compound & symmetry & system & method & cell volume per atom [Å3/atom] & lab value \\
\hline
ordered Ti$_{0.25}$Zr$_{0.75}$O$_{2}$ & I4/mmm & - & MACE-MPA-0 (machine-learned potential) & 11 & - \\
ZnSnO$_{2}$ & P4mm & - & rev-vdW-DF2 & 17 & - \\
Rb$_{2}$PbO$_{3}$ & Cmc2$_{1}$ & - & DFT (PBE) & 21 & volume 20.34 Å³/atom (diffraction) \\
elpasolite Cs$_{2}$NaYCl$_{6}$ & - & at 0.5 GPa & PET-OMAD-S (machine-learned potential) & 30 & Cs2NaYCl6 (Fm-3m) at ambient pressure: volume 30.97 Å³/atom (diffraction) \\
K$_{3}$NaMn$_{2}$F$_{8}$ & P$\bar{3}$m1 & - & PBE+U & 18 & - \\
thortveitite-type Zn$_{2}$V$_{2}$O$_{7}$ & - & - & DFT (PBE) & 13 & volume 12.71 Å³/atom (diffraction) \\
ordered Mg$_{0.8}$Zn$_{0.2}$O & R$\bar{3}$m & +3% biaxial strain in the (10-10) plane & DFT (PBE) & 10 & - \\
ScSbS$_{3}$ & C2/m & - & PBE+D3(BJ) & 21 & - \\
argutite (GeO$_{2}$) & - & - & DFT-LDA & 9 & volume 9.20 Å³/atom (diffraction) \\
TiCr2Ge6 & C222 & - & SevenNet-l3i5 (machine-learned potential) & 15 & - \\
Nb$_{3}$W$_{2}$Mo & P3m1 & - & PET-OMat-S (machine-learned potential) & 17 & - \\
MgZnSi$_{2}$O$_{6}$ & Cm & -1% uniaxial strain along [010] & PET-OMat-S (machine-learned potential) & 11 & - \\
PbHg2ZnTe4 & Pmm2 & - & SevenNet-0 (machine-learned potential) & 37 & - \\
ZrWN$_{2}$ & P$\bar{6}$ & - & DFT (PBEsol) & 12 & - \\
Mg$_{6}$ZnS$_{7}$ & R$\bar{3}$m & +1.5% uniaxial strain along [0001] & MACE-MPA-0 (machine-learned potential) & 18 & - \\
Fe2CrO4 & Imma & - & MACE-MPA-0 (machine-learned potential) & 11 & - \\
beta-ZrPt & - & - & DFT (PBEsol) & 18 & volume 18.13 Å³/atom (diffraction) \\
monoclinic AgSbS$_{2}$ & C2/c & +0.75% uniaxial strain along [001] & MACE-MPA-0 (machine-learned potential) & 25 & unstrained AgSbS2 (C2/c): volume 23.17 Å³/atom (diffraction) \\
InAl$_{2}$Sb$_{2}$As & P3m1 & - & optB88-vdW & 30 & - \\
Sn & P6$_{3}$/mmc & - & GFN1-xTB (tight binding) & 34 & Sn (I41/amd): volume 27.05 Å³/atom (diffraction) \\
Cd$_{3}$Zn$_{3}$S$_{5}$Se & Cm & - & DFT-LDA & 22 & - \\
Co$_{2}$NiCu & Imm2 & - & EAM (force field) & 11 & - \\
Ag$_{2}$In$_{2}$Si & Cm & at 8 GPa & DFT (PBEsol) & 18 & - \\
PdCd$_{3}$ & Pm$\bar{3}$m & - & DFT (PBEsol) & 18 & - \\